Computed values

r2SCAN predicts that La5AlSi2O13 [P2_1/m] has a mass per unit volume of 5.49 g/cm3, an energy relative to the most stable decomposition products of 3 meV per atom and an atomization energy per atom of 6.91 eV/atom.
HSE06 predicts that zircon-type LuVO4 [I41/amd] has a computed smallest direct gap of 4.48 eV and a computed band gap with SOC of 4.48 eV. When it is measured, the band gap is 3.76 eV (optical absorption) and the band gap is 3.87 eV (luminescence excitation spectra).
Boltzmann equation in r²SCAN+U predicts that MgNi2F6 [P-31m] has a κC/(κP + κC) at T = 300 K (r2SCAN+U phonon BTE) of 3.44 % and a mean relative phonon linewidth at 300 K (BTE, r2SCAN+U) of 1.22 %.
r2SCAN gives Zr3Ta2C5 [R-3m] a B0 of 273 GPa.